At the DFT-LDA level, tetragonal Nb-Ga compound Nb2Ga (I4/mmm) shows a formation energy of -0.21 eV per atom.
According to r2SCAN+SOC, HfMoSn2S8 (C2/m) (at 2 GPa) has a density of states within about 0.4 eV of the Fermi level of 0.431 states/eV per atom.
At the HSE06 hybrid DFT level, Ag6Au2Te3Se (R3) shows a formation energy of -0.15 eV per atom.
According to DFT (PBEsol), trigonal Mg-Y-In compound Mg2Y3In (P-3m1) has a formation energy of -0.29 eV per atom.
According to r2SCAN+D3(BJ), N2S3O (Cc) (at 2 GPa) has a lattice constant a of 7.307 Å, a lattice constant b of 8.711 Å, a lattice constant c of 6.912 Å, a density of 2.376 g/cm³, a mean distance to the nearest neighbour of 1.548 Å and a shortest distance from N to its first shell of neighbours of 1.559 Å. Measurements on N2S3O (Cc) find a = 7.617, b = 9.23, c = 7.05 Å (93 K, X-ray diffraction, on the paper's own axes).
According to r2SCAN+rVV10, Cu2CdSiSSe3 (Cm) (-1.6% uniaxial strain along [100]) has a calculated band gap of 0.96 eV.
According to SevenNet-0 (machine-learned potential), tetragonal SnPb2CGe2 (I-4m2) (remark: doubtful: it relaxed to a cell whose proportions differ from the given one's by over 8%; without LO-TO splitting) has a highest zone-center phonon frequency of 400 cm⁻¹.
At the r2SCAN meta-GGA level, tetragonal Lu2GeMoO8 (I-4) shows a mean electron effective mass of 3.04 electron masses.
At the HSE06 hybrid DFT level, monoclinic zirconium tungsten tin sulfide ZrWSn2S8 (C2/m) shows a volume of 23.5 Å³ per atom.
According to AFQMC, orthorhombic gallium(III) sulfide (Imm2) has a cohesive energy of 3.833 eV/atom. Experimentally, Ga2S3 (Cc) has a cohesive energy of 3.92 eV per atom (heats of formation).
At the HSE03 level, orthorhombic InAlPSb (Pmm2) (under 6 GPa pressure) shows a calculated band gap of 0.80 eV.
According to r2SCAN meta-GGA, tetragonal Zr-Pd-Ag compound ZrPdAg (P4/nmm) has a density of states within about 0.2 eV of the Fermi level of 0.585 states/eV per atom, a Drude plasma energy (mean over directions) of 3.769 eV, a Drude plasma energy (in the basal plane) of 4.000 eV, a Drude plasma energy (along c) of 3.259 eV, a resistivity times mean free path, ρλ (mean over directions) of 17.13 10⁻¹⁶ Ω m² and a resistivity times mean free path, ρλ (in the basal plane) of 15.01 10⁻¹⁶ Ω m².
According to HSE06 hybrid DFT, monoclinic ZnInGaHfN4 (Pm) has a formation energy of -0.52 eV per atom.
At the AK13 level, α-Bi2SeO5 (Aem2) ((100) plane strained biaxially by +1.6%, remaining dimensions unchanged) shows a calculated band gap of 3.86 eV.
At the HSE06 hybrid DFT level, BeAg2GeS4 (I-4) (+2.25% shear strain between [110] and [001]) shows a calculated smallest direct gap of 2.695 eV.
At the DFT-LDA level, PbO (Pnma) (remark: doubtful) shows a volume of 17.7 Å³ per atom. Measurements on PbO (P4/nmm) find a volume of 19.68 Å³/atom (77 K, diffraction).
At the r2SCAN-L level, Pb3S2Se (P4/mmm) (remark: doubtful: it includes the strain energy of another functional's geometry) shows a formation energy of -0.69 eV per atom.
According to rVV10, monoclinic In2PbGeTe2 (Cm) ((001) biaxial strain, ε = +3%) has a longest distance from Ge to its first shell of neighbours of 2.807 Å and a strain normal to the (001) plane of -2.082 %.
According to r2SCAN meta-GGA, trigonal vanadium tungsten aluminum carbide V3WAl2C2 (P3m1) (remark: doubtful: the k-mesh, or the interpolation on it, may be too coarse) has an electron-phonon coupling constant λ of 0.325.
At the HSE06 hybrid DFT level, monoclinic RbAgSb2S4 (C2) (in the unit cell of RbKSb2S4) (remark: doubtful: a control may not isolate what it is meant to, or may not be quite as described) shows a calculated smallest direct gap of 2.377 eV.
According to r2SCAN meta-GGA, tetragonal yttrium hafnium phosphide Y2HfP3 (I4/mmm) has a resistivity times mean free path, ρλ (along c) of 20.47 10⁻¹⁶ Ω m².
According to TASK, CsK3Se2 (P-4m2) has a calculated smallest direct gap of 4.520 eV.
At the r2SCAN meta-GGA level, trigonal Pd-Ga-Al compound Pd2GaAl2 (P-3m1) shows a resistivity times mean free path, ρλ (along c) of 22.83 10⁻¹⁶ Ω m².
According to optB88-vdW, Hf4InB2P (P-6m2) has a formation energy of -0.70 eV per atom.
At the rVV10 level, triclinic Pb3Sn3Se4S2 (P1) shows a volume of 29.4 Å³ per atom.
According to DFT (PBEsol), orthorhombic Al4Sb3Se (Pmm2) has a lowest optical phonon at the zone centre (negative if imaginary) of 32.94 cm⁻¹.
At the PET-OMat-S (machine-learned potential) level, hexagonal yttrium lanthanum silicide Y2LaSi6 (P6/mmm) shows a shear modulus (Hill average) of 24.06 GPa, a Young's modulus (Hill average) of 65.34 GPa, an elastic constant C11 of 106.0 GPa, an elastic constant C12 of 88.14 GPa, an elastic constant C13 of 49.49 GPa and an elastic constant C33 of 108.7 GPa.
According to DFT-LDA, Ti4O2PSe (P-6m2) (on the lattice of Ti4C2PSe) has a calculated band gap of 0.00 eV.
At the r2SCAN meta-GGA level, B5N2P2As (I-4m2) (at 7.5 GPa) shows a volume of 9.3 Å³ per atom.
According to HSE06 hybrid DFT, monoclinic Al3GaGeAs2Se (Cm) has a density of 4.007 g/cm³, a mean distance to the nearest neighbour of 2.448 Å, a lattice constant a of 8.081 Å, a lattice constant b of 8.070 Å, a lattice constant c of 7.002 Å and a β of the conventional cell of 124.8 °.
According to DFT (PBEsol), tetragonal cesium rubidium lithium sulfide CsRbLi2S2 (P4mm) has a volume of 24.0 Å³ per atom.
At the HSE06 hybrid DFT level, trigonal indium gallium aluminum nitride InGa3Al2N6 (P3m1) shows a calculated smallest direct gap of 2.297 eV.